First-principles data

Zn2Cd2MgSe5 (R3m) | hybrid DFT (HSE06) | lattice constant a 4.186 Å | lattice constant c 51.56 Å | density 4.932 g/cm³ | mean distance to the nearest neighbour 2.539 Å | shortest distance between two atoms 2.465 Å
ZnHg3CdTe5 (Cm), V_Hg[0] (site 1 of 3), 30-atom cell, μ_i = μ_i(pure element) | DFT (LDA) (remark: doubtful: it includes the strain energy of another functional's geometry) | defect formation energy 2.0 eV
Al3Pt2 (P-3m1), Ta_Al (6-fold site), on 1 of 18 sublattice sites | DFT (r2SCAN) | lattice constant a 4.249 Å | lattice constant c 5.179 Å | mean distance from the doped site to its 6 nearest neighbours 2.624 Å | change in volume per atom 1.595 %
Zn4PdBa2Ge3 (C222), Cu_Zn (site 3 of 3), on 1 of 12 sublattice sites | hybrid DFT (HSE06) | density of states within about 0.4 eV of the Fermi level 0.219 states/eV per atom
high-pressure delta-V2O5 | DFT (r2SCAN) | density 4.236 g/cm³ | mean distance to the nearest neighbour 1.701 Å | lattice constant a 11.88 Å | lattice constant b 4.649 Å | lattice constant c 5.319 Å | β of the conventional cell 103.8 °; vs experiment: a = 11.972, b = 4.702, c = 5.325 Å (powder, X-ray diffraction, on the paper's own axes); V2O5 (Pmmn): density = 3370 kg/m³, or 3.37 g/cm³ (298 K)
Pt3Au2 (P-3m1) | r²SCAN+SOC | density of states within about 0.4 eV of the Fermi level 0.822 states/eV per atom
VInCsCl6 (P312), (11-20) facet, film thickness 9.8 Å | HISS (remark: not the ground state; doubtful: the result may owe much to the strain of another method's geometry) | electron affinity 5.8 eV
Pt3Ti2NiAl9 (R3) | SevenNet-l3i5 (machine-learned potential) | transverse speed of sound in a polycrystal 2.162 km/s | elastic Debye temperature 284.9 K